Formula & Symmetry & System & experiment & Method & Remark & Result \\
\hline
L10 PdZn & P4/mmm, no. 123 & - & a = 2.899, c = 3.346 Å (diffraction) & PBEsol & - & unit-cell parameter a 2.860 Å; lattice constant c 3.350 Å \\
rutile (101) TiO$_{2}$/SnO$_{2}$ SL & - & 1 and 1 cation planes in turn, stress-free, space group Pc, the ideal rutile cell's axes & - & PBEsol & not checked against measurements & unit cell parameter a 4.670 Å; lattice parameter b 4.694 Å; lattice constant c 3.094 Å; volume per formula unit 33.92 Å^3; maximum lattice angle deviation from 90° 0.2 ° \\
rutile (001) TiO$_{2}$/SiO$_{2}$ SL & - & 5 and 1 cation planes in turn, stress-free, space group C2/m, the ideal rutile cell's axes a ≤ b & - & r2SCAN+rVV10 & not checked against measurements & unit cell parameter a 4.518 Å; lattice parameter b 4.518 Å; lattice constant c 2.913 Å; volume per formula unit 29.73 Å^3; maximum lattice angle deviation from 90° 0.1 ° \\
Li$_{2}$AuGa & F$\bar{4}$3m, no. 216 & - & a = 6.188 Å & PBEsol & - & unit-cell parameter a 6.1395 Å \\
the 180° domain wall on (11-20) in R3c Li0.909Na0.091NbO3 & - & the Y wall, one random arrangement of 220 sites & - & r2SCAN+rVV10 & - & single-domain lattice constant a 5.155 Å; lattice parameter c of a single domain 13.835 Å \\
polar Pca2₁ Hf$_{0.5}$Zr$_{0.5}$O$_{2}$ containing Y on 12.5% of cation sites together with compensating O-site vacancies on 3.12% of O sites & - & (001) film at +2% biaxial strain, one quasi-random Hf14Zr14Y4O62 cell & - & LDA & not checked against measurements & a lattice parameter 5.299 Å; lattice constant b 5.137 Å; c 5.011 Å \\
yttrium-doped zinc blende GaN, 50 at.% on the cation sublattice & - & stress-free, one quasi-random Ga24Y24N48 cell & - & LDA & not checked against measurements & a lattice parameter 4.814 Å \\
Gd-doped wurtzite Ga$_{0.75}$Sc$_{0.25}$N with Gd on 16.7% of cation sites & - & stress-free, one quasi-random Ga28Sc12Gd8N48 cell & - & HSE06 & not checked against measurements & a lattice parameter 3.400 Å; c 5.247 Å \\
Ga$_{0.75}$Sc$_{0.25}$N with 16.7% cation-site Y doping in the layered-hexagonal (h-BN-type) phase, layers held planar & - & stress-free, one quasi-random Ga28Sc12Y8N48 cell & - & r2SCAN+rVV10 & not checked against measurements & a lattice parameter 3.530 Å; c 4.644 Å \\
rutile TiO2 with 1 Ga for Ti and 1 Ta for Ti in 8 formula units & - & lowest arrangement found, stress-free, space group Cm, the ideal rutile cell's axes a ≤ b & - & PBEsol & not checked against measurements & unit cell parameter a 4.613 Å; lattice parameter b 4.613 Å; lattice constant c 2.962 Å; volume per formula unit 31.52 Å^3; maximum lattice angle deviation from 90° 0.1 ° \\
perovskite SrTiO3 with 2 interstitial H and 1 Sr vacancy in 4 formula units & - & lowest arrangement found, stress-free, space group Cm, pseudocubic axes a ≤ b ≤ c & - & r2SCAN+rVV10 & not checked against measurements & unit cell parameter a 3.873 Å; lattice parameter b 3.874 Å; lattice constant c 3.957 Å; volume per formula unit 59.38 Å^3; mean interoctahedral B–X–B bond angle 162.1 °; maximum lattice angle deviation from 90° 0.1 ° \\
polar orthorhombic (Pca21) Hf0.5Zr0.5O2 with Sb on 12.5% of the cation sites and compensating vacancies on 3.12% of the O sites & - & stress-free, one quasi-random Hf14Zr14Sb4O62 cell & - & PBEsol & not checked against measurements & a lattice parameter 5.310 Å; lattice constant b 5.068 Å; c 5.090 Å \\
polar orthorhombic Hf$_{0.5}$Zr$_{0.5}$O$_{2}$ (space group 29) with a cation-site Ti fraction of 9.38% & - & stress-free, one quasi-random Zr15Hf14Ti3O64 cell & - & HSE06 & not checked against measurements & a lattice parameter 5.276 Å; lattice constant b 5.014 Å; c 5.058 Å \\
Ni$_{2}$Si & Pnma, no. 62 & - & a = 5.001, b = 3.727, c = 7.054 Å (powder, Guinier X-ray diffraction, on the paper's own axes) & PBEsol & - & unit-cell parameter a 4.9138 Å; lattice parameter b 3.6998 Å; lattice constant c 7.0074 Å \\
CaCu$_{4}$In & F$\bar{4}$3m, no. 216 & - & - & r²SCAN & - & unit-cell parameter a 7.186 Å \\
Ca-doped wurtzite ZnO with Ca on 8.33% of cation sites & - & (0001) film at +1% biaxial strain, one quasi-random Zn44Ca4O48 cell & - & r²SCAN & not checked against measurements & a lattice parameter 3.314 Å; c 5.161 Å \\
anatase TiO$_{2}$/GeO$_{2}$ (001) superlattice & - & 1 and 1 cation planes in turn, stress-free, space group I-4m2, the ideal anatase cell's axes a ≤ b & - & PBEsol & not checked against measurements & unit cell parameter a 3.700 Å; lattice parameter b 3.700 Å; lattice constant c 9.674 Å; volume per formula unit 33.10 Å^3 \\
layered hexagonal (held flat) ZnO with Mg on 66.7% of the cation sites & - & clamped to the wurtzite phase's (0001) plane at +1% biaxial strain, one quasi-random Mg32Zn16O48 cell & - & LDA & not checked against measurements & a lattice parameter 3.261 Å; c 4.408 Å \\
layered hexagonal GaN (layers constrained to be planar) doped with 6.25% Be on the cation sublattice and charge-compensated by 2.08% vacancies on the N sublattice & - & stress-free, one quasi-random Ga45Be3N47 cell & - & PBEsol & not checked against measurements & a lattice parameter 3.291 Å; c 4.690 Å \\
CrB-type ZrSi & - & - & a = 3.764, b = 9.917, c = 3.748 Å (diffraction, on the paper's own axes) & r²SCAN & - & unit-cell parameter a 3.7687 Å; lattice parameter b 9.945 Å; lattice constant c 3.7603 Å \\
NaCl-type Al$_{0.75}$Sc$_{0.25}$N with Ga substituting 8.33% of the cations & - & stress-free, one quasi-random Al32Sc12Ga4N48 cell & - & r²SCAN & - & a lattice parameter 4.189 Å \\
BaMg$_{2}$Ge$_{2}$ & I4/mmm, no. 139 & - & a = 4.67, c = 11.33 Å (diffraction) & r²SCAN & - & unit-cell parameter a 4.664 Å; lattice constant c 11.368 Å \\
polar orthorhombic (Pca21) Hf$_{0.5}$Zr$_{0.5}$O$_{2}$ with Y on 6.25% of the cation sites and F on 3.12% of the anion sites & - & stress-free, one quasi-random Hf15Zr15Y2O62F2 cell & - & LDA & not checked against measurements & a lattice parameter 5.213 Å; lattice constant b 5.014 Å; c 5.039 Å \\
perovskite GdScO3 & - & (001) film at 0% biaxial strain, space group P21/m, pseudocubic axes a ≤ b & - & LDA & not checked against measurements; functionals give different space groups & unit cell parameter a 3.904 Å; lattice parameter b 3.904 Å; lattice constant c 3.910 Å; volume per formula unit 59.50 Å^3; mean interoctahedral B–X–B bond angle 141.2 °; maximum lattice angle deviation from 90° 3.0 ° \\
GaN:Zn,O (layered hexagonal, planarity enforced, Zn = 8.33% of cations, O = 8.33% of anions) & - & stress-free, one quasi-random Ga44Zn4N44O4 cell & - & r2SCAN+rVV10 & not checked against measurements & a lattice parameter 3.308 Å; c 4.700 Å \\
CaTiO$_{3}$ (perovskite, 8 f.u. cell, 2 Hf in place of Ti) & - & one quasi-random cell, stress-free, space group P21, pseudocubic axes a ≤ b ≤ c & - & LDA & not checked against measurements & unit cell parameter a 3.811 Å; lattice parameter b 3.812 Å; lattice constant c 3.816 Å; volume per formula unit 55.43 Å^3; mean interoctahedral B–X–B bond angle 150.6 °; maximum lattice angle deviation from 90° 1.5 ° \\
polar Pca2₁ ZrO$_{2}$ containing Mn on 6.25% of cation sites together with compensating O-site vacancies on 3.12% of O sites & - & stress-free, one quasi-random Zr30Mn2O62 cell & - & r2SCAN+rVV10 & not checked against measurements & a lattice parameter 5.259 Å; lattice constant b 5.054 Å; c 5.109 Å \\
perovskite SrTiO3 with 1 Hf for Ti in 4 formula units & - & (001) film clamped to the lattice of LaNiO3, space group P4, pseudocubic axes a ≤ b & - & LDA & not checked against measurements; for one orientation of the dopants & unit cell parameter a 3.759 Å; lattice parameter b 3.759 Å; lattice constant c 4.057 Å; volume per formula unit 57.31 Å^3; mean interoctahedral B–X–B bond angle 164.3 ° \\
Mg/Hf co-doped zinc-blende GaN (4.17% Mg and 4.17% Hf, as fractions of cation sites) & - & stress-free, one quasi-random Ga44Mg2Hf2N48 cell & - & PBEsol & not checked against measurements & a lattice parameter 4.525 Å \\
polar orthorhombic (Pca21) HfO$_{2}$ with Ta on 3.12% of the cation sites and N on 1.56% of the anion sites & - & stress-free, one quasi-random Hf31TaO63N cell & - & r²SCAN & not checked against measurements & a lattice parameter 5.246 Å; lattice constant b 5.025 Å; c 5.058 Å \\
CaTiO$_{3}$ (perovskite, 8 f.u. cell, 7 Hf in place of Ti) & - & one quasi-random cell, stress-free, space group P-1, pseudocubic axes a ≤ b ≤ c & - & r2SCAN+rVV10 & not checked against measurements & unit cell parameter a 3.951 Å; lattice parameter b 3.960 Å; lattice constant c 3.961 Å; volume per formula unit 61.95 Å^3; mean interoctahedral B–X–B bond angle 147.0 °; maximum lattice angle deviation from 90° 1.8 ° \\
MgO & Fm$\bar{3}$m, no. 225 & - & a = 4.2 Å (periclase, fully sintered) & RPBE & - & unit-cell parameter a 4.290 Å \\